Simulation summary

Ag3 Au2 In5 Se10 (Cm) / r²SCAN+rVV10 / volume: 27.1 Å³ per atom
nickel chromate (NiCrO4) (Cmcm) / r²SCAN+U / density: 4.18 g/cm³ / energy above competing phases: -114 meV/atom
Mg2NiN2 (I4/mmm) / PBE / magnetic moment: 0.00 μB per atom
Ge1 N2 Sr1 (Pna2_1) / r2SCAN / magnetic moment: 0.00 μB per atom
Li6 Mg1 Sn1 (Fm-3m) / r2SCAN / density: 1.98 g/cm³ / energy above competing phases: 116 meV/atom / cohesive energy: 1.96 eV/atom / states at Fermi level: 0.48 per eV per atom
CeCoAl (Cmcm) / PBE / formation energy: -0.37 eV per atom
stishovite (silica) / r²SCAN0 / volume: 7.6 Å³ per atom; vs lab value: volume 7.77 Å³/atom (diffraction)
Ru3 Ta2 Ti1 (P-3m1) / PBE / density: 12.69 g/cm³ / energy above competing phases: 14 meV/atom / cohesive energy: 7.42 eV/atom / states at Fermi level: 1.32 per eV per atom
UOs2 (Fd-3m) / PBE / calculated band gap: 0.00 eV
magnesium alanate (MgAl2H8) (P2) / r²SCAN+rVV10 / volume: 9.2 Å³ per atom
KGd2CrS5 (Cmcm) / PBE / density: 4.48 g/cm³ / cohesive energy: 4.59 eV/atom
RbRuBrF5 (P21/m) / r²SCAN+rVV10 / lead of parallel spins over the best other order: -73 meV per magnetic atom